Computed values

formula & space group & system & functional & remark & result & experiment \\
\hline
Zr$_3$SeS$_5$ & R3, #146 & - & SCAN+rVV10 & - & calculated direct gap E$_g$,dir 1.608 eV & - \\
RbTlCuAuI$_4$ & C2, #5 & +0.5% uniaxial strain parallel to [100] & HSE06 & - & calculated direct gap E$_g$,dir 3.750 eV; energy relative to the unstrained structure 0.049 meV per atom; σ$_{uniaxial}$ (tensile > 0) 0.051 GPa & - \\
SrPdCl$_6$ & R$\bar{3}$, #148 & - & GW (G0W0 from HSE06) & - & calculated direct gap E$_g$,dir 3.890 eV & - \\
In2Te3 & P21/m & - & B3PW91 & - & calculated direct gap E$_g$,dir 1.278 eV & In2Te3 (F-43m): smallest direct gap = 1.14 eV (298 K) \\
Sb2ScAlO6 & R3m & +0.75% shear strain between [1-100] and [0001] & revPBE0 & - & calculated direct gap E$_g$,dir 5.234 eV & - \\
Ag2HgGeSSe3 & Cm & -0.5% biaxial strain in the (001) plane & HSE12s & - & calculated direct gap E$_g$,dir 0.898 eV & - \\
Ga5P3AsSb & R3m & - & MS1 & doubtful: the gap is so narrow that the bands may be crossed or inverted & calculated direct gap E$_g$,dir 0.102 eV & - \\
PbZnSeTe & R3m & on the lattice of HgZnSeTe & HSE06 & - & calculated direct gap E$_g$,dir 1.427 eV & - \\
Mg$_2$ZnO$_3$ & Cc, #9 & +1.2% biaxial strain parallel to (001) & PBEsol & - & calculated direct gap E$_g$,dir 2.250 eV & - \\
CsSbTeO$_6$ & P312, #149 & - & AK13 & - & calculated direct gap E$_g$,dir 3.941 eV & - \\
In$_3$GaAsSb$_3$ & R3m, #160 & - & HISS & - & calculated direct gap E$_g$,dir 0.269 eV & - \\
Ag2Al2Se3Te & C2 & - & LDA & - & calculated direct gap E$_g$,dir 1.122 eV & - \\
CuCdAlS$_3$ & Cm, #8 & +2% biaxial strain parallel to (001) & DSH & - & calculated direct gap E$_g$,dir 2.627 eV & - \\
Ca2AuP & R3m & on the lattice of Ba2AuP & r²SCAN & - & calculated direct gap E$_g$,dir 1.697 eV & - \\
AgCNS & C2/c & at 8 GPa & HLE17 & - & calculated direct gap E$_g$,dir 3.189 eV & - \\
Sc$_2$S$_2$Te & Immm, #71 & +1.5% biaxial strain parallel to (100) & GW (G0W0 from HSE06) & - & calculated direct gap E$_g$,dir 2.688 eV & - \\
monoclinic ZrO$_2$ & - & external pressure of 15 GPa & HSE06 & - & calculated direct gap E$_g$,dir 5.931 eV & ZrO2 (monoclinic, P21/c) at ambient pressure: smallest direct gap = 5.3 eV (electron energy loss spectroscopy) \\
Li$_2$Zn$_2$AsP & Cm, #8 & under uniaxial strain of +2.4% in the [100] direction, other dimensions fixed & HSE06 & - & calculated direct gap E$_g$,dir 1.675 eV & - \\
beta-Bi$_2$Ti$_4$O$_{11}$ & - & - & MS-B86bl & - & calculated direct gap E$_g$,dir 2.906 eV & - \\
In$_3$GaAs$_2$P$_2$ & Pmm2, #25 & - & HISS & - & calculated direct gap E$_g$,dir 1.321 eV & - \\
AgLi2AsS4 & I-42m & - & AM05 & - & calculated direct gap E$_g$,dir 1.784 eV & - \\
Y$_3$GaInN$_5$ & Imm2, #44 & - & HSE06 & - & calculated direct gap E$_g$,dir 1.680 eV & - \\
BiSI & P21/m & - & HSE06+D3 & - & calculated direct gap E$_g$,dir 2.519 eV & BiSI (Pnma): smallest direct gap = 1.63 eV (room-temperature photoluminescence peak) \\
Rb2HfCl6 & P-3m1 & - & HSE06 & - & calculated direct gap E$_g$,dir 5.429 eV & - \\
SnZn$_4$Se$_5$ & I$\bar{4}$m2, #119 & - & PBEsol+D3(BJ)+U & - & calculated direct gap E$_g$,dir 1.057 eV & - \\
InGaAl2O6 & R-3 & -1% uniaxial strain along [0001] & HSE06 & - & calculated direct gap E$_g$,dir 5.254 eV & - \\
CaIn$_2$SnO$_6$ & R3, #146 & external pressure of 6 GPa & HISS & - & calculated direct gap E$_g$,dir 4.800 eV & - \\
Cu$_3$AsS$_4$ & I$\bar{4}$2m, #121 & - & HSE03 & doubtful & calculated direct gap E$_g$,dir 1.023 eV & band gap = 1.2 eV \\
GaY$_2$BP$_4$ & Pm, #6 & with the lattice vectors of GaIn$_2$BP$_4$ & HSE06 & - & calculated direct gap E$_g$,dir 0.716 eV & - \\
VMnAl$_2$ & F$\bar{4}$3m, #216 & under uniaxial strain of -3% in the [110] direction, other dimensions fixed & PBEsol & - & calculated direct gap E$_g$,dir 0.568 eV & - \\
InAsO$_4$ & I4$_1$/amd, #141 & - & r²SCAN & - & calculated direct gap E$_g$,dir 2.578 eV & - \\
WO$_3$ & P$\bar{4}$2$_1$m, #113 & (001) biaxial strain, ε$_∥$ = +1.5%, ε$_⊥$ = 0 & B3LYP & - & calculated direct gap E$_g$,dir 3.213 eV & unstrained WO3 (P21/c): smallest direct gap = 3.5 eV (direct optical gap, photoelectrochemical) \\